Formula  Space group  Functional  Remark  Result  measured
BiBO3  No. 182  r²SCAN+rVV10  -  calculated direct gap Eg^dir 3.55 eV  -
Ti2SnB  No. 194  r²SCAN  -  mean atomic volume 16.0 A^3/atom  -
ErOs3Si2  No. 74  PBE  -  mean atomic volume 16.2 A^3/atom  -
FeS2O6F2  No. 2  r²SCAN+U  the magnetic order is undecided  total magnetic moment per atom 0.00 μB per atom  -
Pb7Hg3S10  No. 12  r²SCAN+rVV10  -  density ρ 7.65 g/cc; energy relative to competing phases 22 meV/atom; cohesive energy of the solid 3.26 eV/atom  -
Fe2Co6H  No. 139  r²SCAN  -  total magnetic moment per atom 1.87 μB per atom  -
CsK2Lu3O6  P63/mmc  HSE06  -  ΔEf -2.76 eV/atom  -
Cs2CaH4  No. 139  G0W0@r²SCAN  -  calculated smallest vertical QP gap minus fundamental QP gap (G₀W₀ without e–h interaction) 0.03 eV  -
GeBrCl  P4mm  rev-vdW-DF2  -  total magnetic moment per atom 0.00 μB per atom  -
CoF4  No. 14  r²SCAN  -  calculated Eg 0.97 eV  -
Co3Pt  No. 194  r²SCAN  -  density ρ 12.80 g/cc; energy relative to competing phases 24 meV/atom; cohesive energy of the solid 5.06 eV/atom; DOS at the Fermi level 0.64 per eV per atom  -
PrAgS2  P-421m  r²SCAN  -  density ρ 5.32 g/cc; energy relative to competing phases 30 meV/atom  -
Rb3TiCl4F2  No. 139  r²SCAN+rVV10  -  calculated Eg 1.58 eV  -
Re4CoIr  No. 38  r²SCAN  -  site magnetic moment (max.) 1.13 Bohr magnetons; volume magnetization μ0M 0.00 T; magnitude of the spin polarisation P at the Fermi energy 0.0 %; E(lowest non-FM order) − E(FM) -8 meV per magnetic atom  -
CsLi2As  No. 166  r²SCANh  -  total magnetic moment per atom 0.00 μB per atom  -
CsLiTl2Cl6  No. 156  rev-vdW-DF2  -  density ρ 4.54 g/cc; energy relative to competing phases 14 meV/atom  -
γ-Na2UF6  -  r²SCAN+U  -  mean atomic volume 13.9 A^3/atom  Na2UF6 (P3): volume = 13.01 Å³/atom (diffraction)
CaY3Au6  No. 123  r²SCAN  -  total magnetic moment per atom 0.00 μB per atom  -
Cs2ThF6  P-3m1  HSE06  -  ΔEf -3.67 eV/atom  -
AgScSe2  No. 109  r²SCAN+rVV10  -  density ρ 5.88 g/cc; energy relative to competing phases 64 meV/atom; cohesive energy of the solid 4.42 eV/atom  AgScSe2 (orthorhombic, AgErSe2 type, P212121): density = 5.33 g/cm³ (X-ray density)
AuSiAsTe  No. 24  r²SCAN+rVV10  -  shear modulus 25 GPa; Young modulus 66.7 GPa  -
Sr2CoO3F  I4mm  r²SCAN+rVV10  -  mean atomic volume 13.5 A^3/atom  -
Cu2BI5  No. 5  HSE06  -  calculated Eg 2.98 eV  -
SmB3O6  No. 5  r²SCAN  -  ΔEf -2.91 eV/atom  -
MgPdBr6  No. 34  r²SCAN+rVV10  -  mean atomic volume 26.1 A^3/atom  -
NaAsTeSe  No. 9  HSE06  -  calculated direct gap Eg^dir 0.95 eV  -
LiMnSiO4  No. 63  r²SCAN+U  -  total magnetic moment per atom 0.00 μB per atom  -
LaMn2BiO  No. 63  r²SCAN+rVV10  -  total magnetic moment per atom 0.00 μB per atom  -
LuOs3B2  P6/mmm  PBE  -  density ρ 15.96 g/cc; cohesive energy of the solid 7.30 eV/atom; DOS at the Fermi level 0.46 per eV per atom  -
RbCuF4  No. 129  r²SCAN  -  calculated direct gap Eg^dir 1.16 eV  -
Sr7Fe2Se10  C2/m  r²SCAN  -  ΔEf -1.79 eV/atom  -
La3FeN5  I4/mcm  r²SCAN  -  site magnetic moment (max.) 1.26 Bohr magnetons; volume magnetization μ0M 0.00 T; magnitude of the spin polarisation P at the Fermi energy 0.0 %; E(lowest non-FM order) − E(FM) -41.1 meV per magnetic atom  -